DFT results

BiNbSe$_{4}$, free-standing 2D crystal, uniaxial ΔL/L$_{0}$ = +1.5% along the in-plane direction orthogonal to a shortest lattice vector by SCAN => vacuum work function 5.66 eV
CuAgNiGa (space group F$\bar{4}$3m) by revPBE => mean density of states in a window of roughly ±0.2 eV centred on E$_{F}$ 0.442 states/eV per atom, average v$_{F}$ 7.762 10⁵ m/s
Pb$_{3}$SnTi$_{2}$O$_{9}$ (space group Pmm2) by DFT-PBEsol => computed lowest direct band-gap energy E$_{dir}$ 1.982 eV
wurtzite GaN (space group P63mc) by PET-MAD-S 1.6+D3(BJ) (machine-learned potential) => mean atomic volume 11.3 Å³/atom [lab value: volume = 11.52 Å³/atom (diffraction)]